[HSE06@PBE] alpha-GaAgO2(11-20), 9.0-Å-thick slab: valence band maximum below the vacuum level = 6.2 eV
[HSE06@PBE] NaLiSe (space group F-43m), (110) surface, 4.6 Å film (remark: doubtful: the cells may differ in a second way, such as a distortion that only some of them made, so their differences needn't come from the stated change): valence band maximum below the vacuum level = 4.9 eV
[HSE] tetragonal Al3Sb2P(100) (space group I-4m2, #119), 4.2-Å-thick slab: valence band maximum below the vacuum level = 5.5 eV
[HSE] 3C-GaP(110), 9.7-Å-thick slab: valence band maximum below the vacuum level = 5.8 eV [lab value: ionisation energy = 6.01 eV ((110) face)]